First-principles data

Na2MnZnAs2 (space group P-4m2) by DFT-PBE => V/N 20.6 A^3/atom
Ca3BaO4 (space group C2/m), (010) in-plane biaxial strain of -1.5% by DFT-PBEsol => V/N 15.1 A^3/atom
Ge (space group P43212) by DFT (LDA) => V/N 19.8 A^3/atom; vs experiment: volume = 20.45 Å³/atom (diffraction)
BiCoO4 (space group Imma) by PBE+U => V/N 13.8 A^3/atom
Zn6SeSTe4 (space group C222) by PET-MAD-S 1.6+D3(BJ) (machine-learned potential) => V/N 25.4 A^3/atom
TiHfSrBaO6 (space group F-43m) by SevenNet-l3i5 (machine-learned potential) => V/N 13.6 A^3/atom
Bi2MnCrYb (space group P3m1), (0001) in-plane biaxial strain of +1% by PET-OMat-S (machine-learned potential) (remark: doubtful: it relaxed to a cell whose proportions differ from the given one's by over 8%) => V/N 26.7 A^3/atom
PdCo2 (space group P-3m1) by DFT-PBE => V/N 12.6 A^3/atom
beta-CuCl, (0001) in-plane biaxial strain of -0.5% by PW91 => V/N 20.3 A^3/atom; vs experiment: unstrained CuCl (P63mc): volume = 21.25 Å³/atom (diffraction)
NaLiMg2F6 (space group Amm2), at 5 GPa by DFT-r2SCAN => V/N 9.6 A^3/atom
Ni2NBr (space group P3m1) by revPBE => V/N 15.1 A^3/atom
cubic perovskite PbCsBr3, under 4.5 GPa by DFT-PBEsol => V/N 34.8 A^3/atom; vs experiment: PbCsBr3 (Pm-3m) at ambient pressure: volume = 40.45 Å³/atom (diffraction)
Sr2TiNbO6 (space group P4/mmm) by SevenNet-0 (machine-learned potential) => V/N 13.0 A^3/atom
C (space group Fd-3m), -0.5% strain applied along the [110] axis by GFN1-xTB (tight binding) => V/N 5.5 A^3/atom; vs experiment: unstrained C (Fd-3m): volume = 5.67 Å³/atom (293 K, diffraction)
chalcopyrite GaAgS2 (space group I-42d), initialized in the I-42d phase by PBE+D3 => V/N 21.4 A^3/atom; vs experiment: volume = 21.30 Å³/atom (diffraction)
Si4Ge2CSn (space group P3m1), P3m1 ordered phase, 23% dissimilar pairs by DFT-PBEsol => V/N 19.6 A^3/atom
PrCrB4 (space group Pbam) by DFT-PBE => V/N 10.6 A^3/atom
C3Si2 (space group R3m) by PET-OMAD-S (machine-learned potential) => V/N 9.7 A^3/atom
Mo3TiS8 (space group P-6m2), (0001) in-plane biaxial strain of -1% by PBE+D3(BJ) => V/N 17.2 A^3/atom
Ti2CN (space group Pmmn), +0.8% strain applied along the [010] axis by DFT-r2SCAN => V/N 9.9 A^3/atom
isoferroplatinum (FePt3) by DFT-r2SCAN (remark: not the ground state) => V/N 14.8 A^3/atom; vs experiment: volume = 14.42 Å³/atom (diffraction)
hexagonal AlYO3 (space group P63/mmc) by DFT-PBEsol => V/N 11.8 A^3/atom; vs experiment: volume = 12.34 Å³/atom (diffraction)
fcc Mo by DFT-PBEsol => V/N 15.6 A^3/atom; vs experiment: Mo (Im-3m): volume = 15.57 Å³/atom (diffraction)
InSe (space group P63/mmc) by PBE+rVV10L => V/N 25.6 A^3/atom
tetragonal LaOF (space group P4/nmm), -3.6% uniaxial strain along [110] by revPBE => V/N 16.5 A^3/atom; vs experiment: unstrained LaOF (P4/nmm): volume = 16.32 Å³/atom (diffraction)
Bi4SnTe7 (space group P-3m1) by GFN1-xTB (tight binding) => V/N 29.4 A^3/atom
In2Ga3YN6 (space group P3m1), +0.75% biaxial strain in the (0001) plane by DFT-PBEsol => V/N 13.9 A^3/atom
Ga4TeSe3 (space group P2/m), (001) in-plane biaxial strain of +3% by PBE+D3(BJ) => V/N 27.0 A^3/atom
Ga2Pb2Au (space group Aea2) by SevenNet-0 (machine-learned potential) => V/N 25.0 A^3/atom
α-Pd3Nb, (100) in-plane biaxial strain of +1.2% by DFT-r2SCAN => V/N 15.4 A^3/atom; vs experiment: unstrained Pd3Nb (I4/mmm): volume = 14.90 Å³/atom (diffraction)
MoSSe (space group P-6m2) by rev-vdW-DF2 => V/N 19.1 A^3/atom
Ga3In2Sb3N8 (space group Pm) by rSCAN => V/N 15.0 A^3/atom